Calculated properties

| Compound | Space group | System | Theory | Remark | Calculated minimum direct energy gap [eV] | experiment |
|---|---|---|---|---|---|---|
| SrHgO2 | R-3m | - | HSE06@PBE | - | 4.315 | - |
| cubic YAgCs2Cl6 | Fm-3m, No. 225 | using the Cs2AgSbCl6 cell parameters | PBEsol | - | 4.043 | - |
| 2H-NbLiS2 | - | - | HSE06 | - | 2.242 | - |
| orthorhombic indium(I) iodide (InI) | Cmcm, No. 63 | - | PBE0 | - | 2.023 | - |
| tetragonal ordered Si0.5Ge0.25Sn0.25 | P-4m2, No. 115 | (001) in-plane biaxial strain of -1% | revPBE | - | 0.330 | - |
| trigonal cadmium metaarsenate (CdAs2O6) | P-31m, No. 162 | - | HSE06@PBE | doubtful: the k-points may have missed a band edge, or a crossing of bands | 4.268 | - |
| w-BN | P63mc | at 16 GPa | PBE+D3(BJ) | - | 8.450 | BN (hexagonal (layered), P63/mmc): smallest direct gap 6.42 eV (film, 300 K, photocurrent excitation spectroscopy) |
| Al3NP2 | P3m1 | - | r2SCAN | - | 0.512 | - |
| cooperite (platinum monosulfide) | - | (001) in-plane biaxial strain of -1.5% | PBE | - | 0.283 | unstrained PtS (tetragonal, B17, P42/mmc): optical gap 0.8 eV (polycrystal) |
| ScAlN2 | R-3m | -0.8% biaxial strain in the (0001) plane | LDA | - | 2.444 | - |
| trigonal In2GaP3 | P3m1, No. 156 | - | PBE | - | 0.437 | - |
| tetragonal thallium indium diselenide | - | - | PBEsol | - | 0.400 | smallest direct gap 1.36 eV (TlSe type, single crystal, forbidden direct transition fit, optical absorption) |
| half-Heusler NiYSb | - | 1.5 GPa | TASK | - | 1.517 | - |
| B20 osmium monosilicide | - | - | GW (G₀W₀@PBE) | - | 0.888 | band gap 0.34 eV (cubic FeSi type, 300 K) |
| cubic calcium magnesium tungstate (Ca2MgWO6) | Fm-3m, No. 225 | - | vdW-DF2 | - | 2.644 | - |
| tetragonal AlGa2P2As | I-4m2, No. 119 | - | HSE06@PBE | - | 2.200 | - |